Experimentally, PtTl2 (I4/mcm) has a volume of 21.58 Å³/atom (diffraction). When PtTl2 in I4/mcm is calculated with r2SCAN, the volume is 22.6 Å³ per atom.
When PtSnGe in F-43m is calculated with PBEsol, the net moment is 0.00 μB per atom.
We ran PBE on ScMgCu4 in F-43m (wavelength: 633, thickness: 10) and found that its mean absorption of a small sphere in water from 700 to 1350 nm is 4.2 μm² per μm³ and its mean ε2 of the transitions between bands from 800 to 2500 nm is 50.1.
We ran r2SCAN on SrHF (strontium hydride fluoride) in P-62m and found that its energy of formation is -2.41 eV per atom.
When InAlWO6 in P4_2nm is calculated with HSE06, the net moment is 0.00 μB per atom.
We ran r2SCAN on BaRu2H7 in Cmmm and found that its energy of formation is -0.17 eV per atom.
When CuGa2Se3I in Cm is calculated with r2SCAN+rVV10 with independent particles and HSE06's gap, at long wavelengths, the long-wave birefringence by independent particles is 0.093 and the long-wave refractive index by independent particles is 2.63.
When InSn3Ge4 in P-43m is calculated with r2SCAN, the energy of formation is 0.07 eV per atom.